DFT results

VHI (P6$_{3}$/mmc, no. 194) by r²SCAN → average DOS within approximately ±0.2 eV of the Fermi level 0.802 states/eV per atom, degree of spin polarisation around E$_{F}$ 100 %, largest on-site spin moment 2.611 μ_B
NiVAs$_{2}$ (Pmn2$_{1}$, no. 31), uniaxially strained by +1.6% along [100] by DFT-LDA → average DOS within approximately ±0.2 eV of the Fermi level 0.952 states/eV per atom, degree of spin polarisation around E$_{F}$ -1.32 %, largest on-site spin moment 0.059 μ_B
In$_{4}$P$_{2}$NSb (R3m, no. 160) by GGA-PBEsol → average DOS within approximately ±0.2 eV of the Fermi level 0.117 states/eV per atom
TlHgCl$_{3}$ (Pm$\bar{3}$m, no. 221) by r²SCAN → average DOS within approximately ±0.2 eV of the Fermi level 0.035 states/eV per atom
RuRh$_{3}$Co$_{2}$ (C2/m, no. 12), (001) in-plane biaxial strain of +1.2% by GGA-PBEsol → average DOS within approximately ±0.2 eV of the Fermi level 1.461 states/eV per atom, degree of spin polarisation around E$_{F}$ -1.27 %, largest on-site spin moment 1.267 μ_B, average in-plane stress (tensile positive) 6.739 GPa
Zr$_{2}$InC MAX phase, (0001) in-plane biaxial strain of +3% by DFT-LDA → average DOS within approximately ±0.2 eV of the Fermi level 0.303 states/eV per atom, E$_{strained}$ − E$_{unstrained}$ 28.45 meV/atom, average in-plane stress (tensile positive) 8.255 GPa
SrMg (Pm$\bar{3}$m, no. 221), at 1 GPa by GGA-PBE → average DOS within approximately ±0.2 eV of the Fermi level 0.870 states/eV per atom, Fermi velocity averaged over the Fermi surface 4.691 10⁵ m/s
GaAl$_{2}$ (Immm, no. 71) by GGA-PBE → average DOS within approximately ±0.2 eV of the Fermi level 0.398 states/eV per atom, Fermi velocity averaged over the Fermi surface 13.35 10⁵ m/s
KFeSe$_{2}$ (C2/c, no. 15) by GGA-PBE (remark: not the ground state) → average DOS within approximately ±0.2 eV of the Fermi level 0.437 states/eV per atom, degree of spin polarisation around E$_{F}$ 51.32 %, largest on-site spin moment 2.460 μ_B; vs experiment: ordered moment 3 μB (powder, for Fe, neutron diffraction)
B1 ScN, (001) in-plane biaxial strain of -3% by GGA-PBE → average DOS within approximately ±0.2 eV of the Fermi level 0.026 states/eV per atom, E$_{strained}$ − E$_{unstrained}$ 33.15 meV/atom, average in-plane stress (tensile positive) -16.20 GPa
MnPSe3, sheet, on the lattice of MnPS3 by GGA-PBE → average DOS within approximately ±0.2 eV of the Fermi level 0.378 states/eV per atom, degree of spin polarisation around E$_{F}$ 56.56 %, largest on-site spin moment 3.989 μ_B
Ti2TaNbN4 (R3m), +0.8% biaxial strain in the (0001) plane by GGA-PBEsol → average DOS within approximately ±0.2 eV of the Fermi level 0.434 states/eV per atom, E$_{strained}$ − E$_{unstrained}$ 1.677 meV/atom, average in-plane stress (tensile positive) 3.447 GPa
Cu$_{5}$AuSn$_{2}$ (Amm2, no. 38), (010) in-plane biaxial strain of -0.5% by DFT-LDA → average DOS within approximately ±0.2 eV of the Fermi level 0.248 states/eV per atom
FeInGaO$_{4}$ (R3m, no. 160) by r²SCAN (remark: not the ground state) → average DOS within approximately ±0.2 eV of the Fermi level 0.265 states/eV per atom, degree of spin polarisation around E$_{F}$ -88.39 %, largest on-site spin moment 3.482 μ_B
VPtNi (Pmmm, no. 47) by GGA-PBE → average DOS within approximately ±0.2 eV of the Fermi level 0.799 states/eV per atom
B2 TaMo, applied [001]–[110] shear of +5.4% by GGA-PBE → average DOS within approximately ±0.2 eV of the Fermi level 0.632 states/eV per atom, Fermi velocity averaged over the Fermi surface 7.441 10⁵ m/s, shear stress 3.832 GPa
Co$_{2}$NiAg (R3m, no. 160) by r²SCAN → average DOS within approximately ±0.2 eV of the Fermi level 0.843 states/eV per atom, Fermi velocity averaged over the Fermi surface 3.490 10⁵ m/s, degree of spin polarisation around E$_{F}$ -68.88 %, largest on-site spin moment 1.923 μ_B
NiCu$_{3}$Al (R3m, no. 160) by GGA-PBE → average DOS within approximately ±0.2 eV of the Fermi level 0.535 states/eV per atom, degree of spin polarisation around E$_{F}$ -18.71 %, largest on-site spin moment 0.259 μ_B, ħω_p (directional average) 5.751 eV, Drude plasma frequency for light polarized in the basal plane 5.944 eV, bare c-axis plasma frequency ω$_{p}$,c 5.343 eV
TaNbCN (R3m, no. 160), under biaxial strain of +2% in the (10$\bar{1}$0) plane, other dimensions fixed by GGA-PBEsol → average DOS within approximately ±0.2 eV of the Fermi level 0.297 states/eV per atom, Fermi velocity averaged over the Fermi surface 7.649 10⁵ m/s, E$_{strained}$ − E$_{unstrained}$ 19.05 meV/atom, average in-plane stress (tensile positive) 13.59 GPa
ScTaH$_{2}$ (Pmmm, no. 47), (001) in-plane biaxial strain of -0.75% by GGA-PBEsol → average DOS within approximately ±0.2 eV of the Fermi level 0.370 states/eV per atom, Fermi velocity averaged over the Fermi surface 3.531 10⁵ m/s, E$_{strained}$ − E$_{unstrained}$ 0.922 meV/atom, average in-plane stress (tensile positive) -1.705 GPa
PdAgAl4 (P4/mmm) by GGA-PBE → average DOS within approximately ±0.2 eV of the Fermi level 0.328 states/eV per atom
CdSn$_{2}$CuO$_{4}$ (Pmm2, no. 25), at 6 GPa by r2SCAN+rVV10 → average DOS within approximately ±0.2 eV of the Fermi level 0.413 states/eV per atom
InSbSe$_{4}$ (Cmmm, no. 65) by GGA-PBE → average DOS within approximately ±0.2 eV of the Fermi level 0.819 states/eV per atom
ZrSnSe$_{4}$, nanosheet by GGA-PBEsol → average DOS within approximately ±0.2 eV of the Fermi level 0.196 states/eV per atom
L12-ordered Fe$_{3}$Pd by GGA-PBEsol → average DOS within approximately ±0.2 eV of the Fermi level 1.073 states/eV per atom, degree of spin polarisation around E$_{F}$ -70.96 %, Voigt–Reuss–Hill shear modulus 39.96 GPa, Hill-averaged Young's modulus 111.8 GPa, C11 202.9 GPa, C12 174.6 GPa
YTe (P6$_{3}$/mmc, no. 194) by GGA-PBE → average DOS within approximately ±0.2 eV of the Fermi level 0.745 states/eV per atom, Fermi velocity averaged over the Fermi surface 3.622 10⁵ m/s
HfZrTaSe6, sheet, +1.5% biaxial strain in its plane by GGA-PBEsol → average DOS within approximately ±0.2 eV of the Fermi level 0.334 states/eV per atom, E$_{strained}$ − E$_{unstrained}$ 4.701 meV/atom, avg. in-plane σ$_{2D}$ (tension > 0) 1.261 N/m
BaPbP (P$\bar{6}$m2, no. 187) by r²SCAN → average DOS within approximately ±0.2 eV of the Fermi level 0.348 states/eV per atom, Fermi velocity averaged over the Fermi surface 6.347 10⁵ m/s
W (Im$\bar{3}$m, no. 229) by GGA-PBE → average DOS within approximately ±0.2 eV of the Fermi level 0.447 states/eV per atom, Fermi velocity averaged over the Fermi surface 7.998 10⁵ m/s, Voigt–Reuss–Hill shear modulus 149.9 GPa, Hill-averaged Young's modulus 386.5 GPa, C11 514.0 GPa, C12 200.8 GPa; vs experiment: shear modulus 150 GPa (soft), Young's modulus 410 GPa (bcc, 293 K), C11 501 GPa (bcc, single crystal, 298 K), C12 199 GPa (single crystal, 298 K)
GaAlCO (P3m1, no. 156), uniaxially strained by +3.6% along [0001] by DFT-LDA → average DOS within approximately ±0.2 eV of the Fermi level 0.092 states/eV per atom
TiIrSi$_{2}$ (Pmc2$_{1}$, no. 26) by TPSS (remark: doubtful: the average over energy may be far from the value at the Fermi level itself, and can even change the other way) → average DOS within approximately ±0.2 eV of the Fermi level 0.603 states/eV per atom
C15 CaAl$_{2}$, (001) in-plane biaxial strain of +2% by GGA-PBEsol → average DOS within approximately ±0.2 eV of the Fermi level 0.461 states/eV per atom, E$_{strained}$ − E$_{unstrained}$ 6.845 meV/atom, average in-plane stress (tensile positive) 2.506 GPa